Calculations on In3Al2N5 (space group R3m) (on the lattice of In3Ga2N5) with HSE06 yield a calculated min. direct gap of 1.287 eV. Experiment gives Al0.40In0.60N (alloy, P63mc) an optical gap of 2.3 eV (film, 298 K, apparent gap, high residual carrier concentration, optical transmittance).

With r2SCAN, we obtain for SnCdMgGeO6 (space group R3) (+3% equibiaxial strain in (0001), other strain components zero) (remark: doubtful) a strain energy of 26.66 meV/atom.

Calculations on W2V2ZrHf (space group Pmma) with LDA yield an electronic DOS in a window of about ±0.4 eV centered on the Fermi energy of 0.994 states/eV per atom.

With PBEsol, we obtain for ScBN2 (space group P3m1) a ΔE_f of -0.80 eV atom⁻¹.

With PET-OMat-S (machine-learned potential), we obtain for Pb3Hf2S7 (space group I4/mmm) a ΔE_f of -0.88 eV atom⁻¹.

Calculations on hcp rhodium (space group P6_3/mmc) (under an applied pressure of 4.5 GPa) with r2SCAN yield an atomic volume of 13.6 Å³/atom. When Rh (Fm-3m) at ambient pressure is measured, the volume is 13.75 Å³/atom (diffraction).

Calculations on Al2Sc2As3N (space group I4/mmm) with PBEsol yield an elastic stiffness coefficient c33 of 206.2 GPa and an elastic stiffness coefficient c44 of 45.46 GPa.

With PBEsol, we obtain for Zr5CN4 (space group C2/m) a min. Zr–1NN distance of 2.266 angstrom and a maximum first-shell Zr–neighbour separation r_max of 2.315 angstrom.

With BLYP, we obtain for ZnPdLa2 (space group P4/mmm) an atomic volume of 27.1 Å³/atom.

Calculations on SiCO4 (space group C222_1) (under an applied pressure of 15 GPa) with PBE yield a maximum first-shell C–neighbour separation r_max of 1.383 angstrom and a ΔV/V of -16.69 %.

Calculations on NbNa2PO6 (space group R32) with PBEsol yield a ΔE_f of -1.96 eV atom⁻¹.

Calculations on NbV2TiO8 (space group Pmmm) (under uniaxial strain of -1.6% in the [100] direction) with PBE yield a lattice parameter a of 2.909 angstrom, a lattice parameter b of 6.605 angstrom, a cell length c of 6.673 angstrom, a ρ of 4.800 g cm⁻³, a mean NN distance of 1.963 angstrom and a min. O–1NN distance of 1.951 angstrom.

With HSE06@PBE, we obtain for Zn3PbMg2Te6 (space group P3m1) a calculated min. direct gap of 2.034 eV.

Calculations on GeSi11 (space group Cm) with PBEsol yield a calculated min. direct gap of 0.535 eV.

With PBEsol, we obtain for Co6Zn2CSe (space group P4/mmm) a ΔE_f of 0.44 eV atom⁻¹.

With LAK, we obtain for K3InCl6 (space group Fm-3m) (at 1.5 GPa) a conduction-band effective mass of 0.47 m0.